First-principles data

| Formula | Space group | System | Method | Remark | Result | measured |
|---|---|---|---|---|---|---|
| CaF2 | Pnma, #62 | - | PET-MAD-S 1.6+D3(BJ) (machine-learned potential) | - | modulus of rigidity (Hill average) 39.46 GPa; Young's modulus E in the Hill approximation 103.2 GPa; polycrystalline Poisson's ratio ν (Hill average) 0.307; polycrystalline longitudinal sound velocity 6.310 km/s; transverse elastic wave velocity in the polycrystal 3.330 km/s; Debye temperature (elastic) 482.2 K | CaF2 (Fm-3m): Young's modulus = 114 GPa (single crystal), Debye temperature = 474 K (from Debye-type fit to thermal expansion); CaF2 (cubic, Fm-3m): Poisson's ratio = 0.29 (polycrystal, 293 K); CaF2 (fluorite, Fm-3m): shear modulus = 42.4 GPa (298 K, isotropic average), longitudinal speed of sound = 6.667 km/s (298 K, Hill average of single-crystal constants, pulse ultrasonic), transverse speed of sound = 3.62 km/s (isotropic polycrystal average) |
| Cr4Se8Zr | P-3m1, #164 | (0001)-plane biaxial strain: +2.25% | DFT (r2SCAN) | - | total magnetic moment per atom 0.90 μB/atom | - |
| CdNb5 | Cmmm, #65 | - | BEEF-vdW | - | volume per atom 18.6 Å³ per atom | - |
| O3PbZr | Amm2, #38 | uniaxially strained by +1.5% along [001] | hybrid DFT (HSE06) | - | a 4.115 angstrom; b-axis lattice constant 5.855 angstrom; lattice parameter c 6.104 angstrom; theoretical density 7.822 g/cm3; ⟨dNN⟩ 2.089 angstrom; shortest bond length from Zr to its first coordination sphere 2.010 angstrom | O3PbZr (Amm2): a = 4.134, b = 5.89, c = 5.897 Å (diffraction, on the paper's own axes); unstrained O3PbZr (Pbam): density = 8.3 g/cm³ |
| Cr3Zn3O8 | R-3m | on the lattice of Mo3Zn3O8 | DFT (r2SCAN) | - | ⟨dNN⟩ 1.956 angstrom; average of the 6 shortest interatomic distances from the Cr site 1.973 angstrom | - |
| ordered Ge0.5Si0.5O2 | I4_1md, #109 | (001)-plane biaxial strain: +1.5% | DFT (r2SCAN) | - | volume per atom 8.7 Å³ per atom | - |
| ordered Ga0.5Al0.5Se0.875S0.125 | P3m1, #156 | - | r2SCAN+rVV10 | - | calculated min. direct gap 1.534 eV | - |
| C4H4I2HgN2 | C2/c | - | r2SCAN+D3(BJ) | - | hole effective mass (harmonic mean over directions) 0.875 m0 | - |
| BaCrLi2O4 | I-42m, #121 | all spins aligned parallel | DFT-PBEsol | - | largest single-site spin moment (m_max) 1.436 μB | - |
| Fe2IrRh3Pt3 | Cm | +1.5% biaxial strain in the (010) plane | DFT (r2SCAN) | not the ground state | total magnetic moment per atom 0.95 μB/atom | - |
| RuTi2NbN4 | R3m | - | DFT (r2SCAN) | - | theoretical density 7.171 g/cm3; ⟨dNN⟩ 2.102 angstrom; a 3.095 angstrom; lattice parameter c 28.95 angstrom; average of the 6 shortest interatomic distances from the Ru site 2.160 angstrom | - |
| Al2CaCd2Mg | P-3m1, #164 | - | TM | - | density of states within about 0.2 eV of the Fermi energy 0.401 states/eV per atom | - |